Simulation summary

O4SnZn3 [P3m1] was studied in DFT (PBEsol), where its theoretical band gap equals 0.0 eV.

S5TaV [I4mm] was studied in DFT (PBEsol), where its lattice constant a equals 6.257 Å, its lattice constant c equals 11.10 Å, its density equals 2.997 g/cm³, its mean distance to the nearest neighbour equals 2.214 Å, its shortest distance from Ta to its first shell of neighbours equals 2.247 Å and its longest distance from Ta to its first shell of neighbours equals 2.338 Å.

Within DFT (r2SCAN), Al2Fe2MnO7 [Cc] is found to have a net magnetic moment of 0.0 μB per atom.

MoW [Amm2] (uniaxial [010] strain of +1.5%, laterally clamped) was studied in EAM (force field), where its energy relative to the unstrained cell equals 5.294 meV/atom and its uniaxial stress, positive in tension equals 7.042 GPa.

Within MACE-MPA-0 (machine-learned potential), CdMg2O6Zn3 [P3m1] (+3% (0001) biaxial strain) is found to have an energy relative to the unstrained cell of 10.95 meV/atom and a mean in-plane stress, positive in tension of 4.297 GPa.

Within DFT (PBE), CoPd [P-6m2] (-1.5% [0001] uniaxial strain) is found to have a net magnetic moment of 1.1 μB per atom. In experiments on unstrained CoPd (alloy, Fm-3m), the saturation moment per atom is 1.165 μB (magnetic induction).

FeB-type TiSi [Pnma] (at 4 GPa) was studied in DFT (PBE), where its longest distance from Si to its first shell of neighbours equals 2.743 Å and its change in volume equals -2.584 %.

Within DFT (PBEsol), CoNi6Pd [P4/mmm] is found to have a density of 9.791 g/cm³, a mean distance to the nearest neighbour of 2.450 Å, a lattice constant a of 3.533 Å, a lattice constant c of 7.031 Å and a mean distance from the Pd site to its 12 nearest neighbours of 2.534 Å.

Within DFT (PBEsol), Sr2HfSnO6 [I4/m] is found to have a theoretical smallest direct gap of 4.152 eV.

Within PBE+D3(BJ), 4H-Ge [P63/mmc] (at 8 GPa) is found to have an enthalpy relative to the diamond structure of 11.12 meV/atom.

Within DFT (PBE), AuBi [P4/mmm] is found to have a density of states within about 0.4 eV of the Fermi level of 0.423 states/eV per atom, a Drude plasma energy (mean over directions) of 8.614 eV, a Drude plasma energy (in the basal plane) of 8.651 eV, a Drude plasma energy (along c) of 8.540 eV, a resistivity times mean free path, ρλ (mean over directions) of 8.719 10⁻¹⁶ Ω m² and a resistivity times mean free path, ρλ (in the basal plane) of 8.604 10⁻¹⁶ Ω m².

GeS3Sn2 [P-3m1] was studied in PET-OMat-S (machine-learned potential), where its lowest optical phonon at the zone centre (negative if imaginary) equals -89.31 cm⁻¹.

Within DFT (PBEsol), LaO4Ta [P2/c] (+0.5% [001] uniaxial strain) is found to have a hole mass (harmonic mean over directions) of 1.907 m_e, an energy relative to the unstrained cell of 0.199 meV/atom and a uniaxial stress, positive in tension of 0.917 GPa.

ZrSi3C2Ge2 [R3m] (at 12 GPa) was studied in DFT (PBE), where its density of states within about 0.2 eV of the Fermi level equals 0.334 states/eV per atom.

Br2Ge3I4 [P-3m1] (-1% (0001) biaxial strain) was studied in rev-vdW-DF2, where its energy relative to the unstrained cell equals 1.056 meV/atom and its mean in-plane stress, positive in tension equals -0.482 GPa.

GeO4Sn [Pmn2_1] (+2% [100] uniaxial strain) was studied in DFT (PBEsol), where its lattice constant a equals 3.127 Å, its lattice constant b equals 9.169 Å, its lattice constant c equals 4.544 Å, its density equals 6.509 g/cm³, its mean distance to the nearest neighbour equals 1.941 Å and its shortest distance from Sn to its first shell of neighbours equals 2.040 Å.

Mg5S4Te [I-4m2] was studied in PET-OMat-S (machine-learned potential), where its lowest optical phonon at the zone centre (negative if imaginary) equals 49.77 cm⁻¹.

CaMg2 [P6_3/mmc] was studied in DFT (r2SCAN), where its theoretical band gap equals 0.0 eV.

Cd3MgO8Zn4 [Pm] (+0.75% [001] uniaxial strain) was studied in DFT (PBEsol), where its volume equals 13 Å³ per atom.

C4Ta2TiV [C2/m] was studied in PET-OMAD-S (machine-learned potential), where its lowest optical phonon at the zone centre (negative if imaginary) equals 127.0 cm⁻¹.

Within MACE-MPA-0 (machine-learned potential), HfFeCoNi [P4mm] is found to have a shear modulus (Hill average) of 44.60 GPa, a Young's modulus (Hill average) of 121.7 GPa and a Poisson's ratio (Hill average) of 0.365.

As3BiSe2Te4 [Imm2] was studied in DFT (PBEsol), where its volume equals 26 Å³ per atom.

CMoSnTi [Pmm2] (at 6 gigapascals) was studied in DFT (PBEsol), where its volume equals 16 Å³ per atom.

Within DFT (PBEsol), FeLa2O6Ti [P4/mmm] (remark: doubtful) is found to have a net magnetic moment of 0.2 μB per atom.

TiSn2S3Se3 [P3m1] (-1.6% biaxial strain in the (0001) plane) was studied in DFT-LDA, where its density of states within about 0.2 eV of the Fermi level equals 0.105 states/eV per atom.

Within GFN1-xTB (tight binding), MoS4W [P-3m1] (remark: doubtful: it relaxed to a cell whose proportions differ from the given one's by over 8%) is found to have a volume of 17 Å³ per atom.

Within DFT (PBEsol), lonsdaleite-type Sn (-3% (11-20) biaxial strain, out-of-plane dimension fixed) is found to have a mean distance to the nearest neighbour of 2.766 Å, a shortest distance from Sn to its first shell of neighbours of 2.766 Å and a longest distance from Sn to its first shell of neighbours of 2.777 Å.

tetragonal ZrOS [P4/nmm] (-2.4% biaxial strain in the (110) plane) was studied in DFT (PBEsol), where its volume equals 13 Å³ per atom. Experimentally, unstrained ZrOS (P213) has a volume of 15.40 Å³/atom (diffraction).

Within optB86b-vdW, Ge3Si [P3m1] is found to have a lowest optical phonon at the zone centre (negative if imaginary) of 55.64 cm⁻¹.

Li16N8OSb2 [R-3] (at 3 gigapascals) was studied in PBE0@PBE, where its theoretical smallest direct gap equals 4.425 eV.

Se4TiZr [P2/m] (-0.5% (100) biaxial strain) was studied in DFT-LDA, where its density of states within about 0.2 eV of the Fermi level equals 0.229 states/eV per atom, its energy relative to the unstrained cell equals 0.499 meV/atom and its mean in-plane stress, positive in tension equals -0.724 GPa.

Hf2NbO8Zr [P-4m2] (+1% (110) biaxial strain, out-of-plane dimension fixed) was studied in DFT (PBEsol) (remark: doubtful), where its density of states within about 0.4 eV of the Fermi level equals 0.258 states/eV per atom.